LDA run on B2NP in P-4m2 finished: hole conductivity effective mass (directional harmonic mean) = 0.245 m_e, shear modulus (VRH average) = 222.7 GPa, VRH-averaged elastic modulus E = 511.1 GPa, C11 = 537.1 GPa, C12 = 43.02 GPa
PBEsol run on Ti2CO in R-3m, with the lattice vectors of Ti2CN finished: N(E) within ~0.2 eV of E_F = 0.398 states/eV per atom, Fermi-surface average of v_F = 5.116 10⁵ m/s, direction-averaged Drude plasma frequency = 6.038 eV, ab-plane unscreened plasma frequency = 6.835 eV, bare c-axis plasma frequency ω_p,c = 3.993 eV, direction-averaged resistivity scaling figure of merit (ρ_0λ) = 8.379 10⁻¹⁶ Ω m²
PET-MAD-S 1.6 (machine-learned potential) run on TiSiC2 in P3m1 finished: frequency of the lowest Γ-point optical mode (negative values denote imaginary frequencies) = 235.7 cm^-1
PBEsol run on CuAu-ordered InGaSb2 in P-4m2 finished: shear modulus (VRH average) = 24.10 GPa, VRH-averaged elastic modulus E = 61.67 GPa, C11 = 81.63 GPa, C12 = 22.26 GPa, C13 = 35.51 GPa, C33 = 69.70 GPa
HSE06 run on CaAlSiH in P3m1 finished: computed bandgap energy = 0.74 eV
PET-OMat-S (machine-learned potential) run on 6H-SiC in P63mc, uniaxial strain ε = -1.5% along [0001] finished: E_strained − E_unstrained = 3.954 meV per atom, uniaxial stress (tension positive) = -8.090 GPa
HSE06@PBE run on alpha-quartz SiO2, +1.5% equibiaxial strain in (0001) finished: computed E_g^dir = 7.902 eV; vs experiment: unstrained SiO2 (P42/mnm): optical gap 8.75 eV (single crystal, 290 K, optical absorption threshold)
r²SCAN run on AlB2-type LuB2 finished: electron-phonon resistivity at 300 K = 10.2 micro-ohm cm
r²SCAN run on D022 NbAl3 in I4/mmm finished: volume = 15.8 Å3/atom
HSE06+D3(BJ) run on antifluorite Na2Se, +3% [001] uniaxial strain, lateral dimensions fixed finished: computed E_g^dir = 2.916 eV
PBEsol run on AlBP2 in R3m, +1% uniaxial strain along [11-20] finished: frequency of the lowest Γ-point optical mode (negative values denote imaginary frequencies) = 128.0 cm^-1, directionally averaged lattice thermal conductivity κ_L at 300 K = 56.98 W/(m K), κ_L (⊥ c, 300 K) = 56.92 W/(m K), κ_L,c(300 K) = 57.11 W/(m K), mean κ_lat of the monoisotopic crystal at T = 300 K = 57.77 W/(m K)
PBEsol run on NbZr2CN2 in P3m1 finished: electron-phonon resistivity at 300 K = 25.4 micro-ohm cm
PBEsol run on wurtzite BP, +2% equibiaxial strain in (0001) (remark: without LO-TO splitting) finished: top zone-centre optical mode = 784 cm^-1; vs experiment: unstrained BP (zinc blende, F-43m): highest zone-centre phonon 794 cm⁻¹ (300 K, Raman scattering)
GW (G0W0@PBEsol) run on Cu2O in Pn-3m finished: computed bandgap energy = 1.33 eV; vs experiment: band gap 2.1 eV (cuprite)
LDA run on LiScS2 in R-3m finished: m_e* = 0.52 m_e
LAK run on Mg2AgAuSb2 in P-4m2 (remark: doubtful: it includes the strain energy of another functional's geometry) finished: mixing enthalpy with respect to F-43m MgAgSb and F-43m MgAuSb = 2.514 meV per atom
GLLB-SC run on 2H-SiGe finished: m_e* = 0.28 m_e
PET-MAD-S 1.6 (machine-learned potential) run on NbZrRuC in P-6m2 (remark: without LO-TO splitting) finished: top zone-centre optical mode = 554 cm^-1
WC run on purple plague (AuAl2), biaxially strained by +1.6% in the (110) plane, cell otherwise fixed finished: N(E) within ~0.2 eV of E_F = 0.310 states/eV per atom, Fermi-surface average of v_F = 10.76 10⁵ m/s
PET-OMat-S (machine-learned potential) run on PbSb2O6-type SrSb2O6 in P-31m finished: frequency of the lowest Γ-point optical mode (negative values denote imaginary frequencies) = 113.4 cm^-1, directionally averaged lattice thermal conductivity κ_L at 300 K = 8.194 W/(m K), κ_L (⊥ c, 300 K) = 10.42 W/(m K), κ_L,c(300 K) = 3.743 W/(m K), mean κ_lat of the monoisotopic crystal at T = 300 K = 8.242 W/(m K)
LDA run on YGaPb in F-43m finished: E_form = -0.26 eV atom⁻¹
PBEsol run on CoCuAl3 in P3m1 finished: N(E) within ~0.2 eV of E_F = 0.272 states/eV per atom, shear modulus (VRH average) = 87.65 GPa, VRH-averaged elastic modulus E = 215.8 GPa, C11 = 244.8 GPa, C12 = 84.28 GPa, C13 = 63.33 GPa
PW91 run on ZrW3N4 in Pm-3m finished: E_form = -0.27 eV atom⁻¹
PBEsol run on ZrNi2Si2 in I4/mmm finished: compression modulus = 185 GPa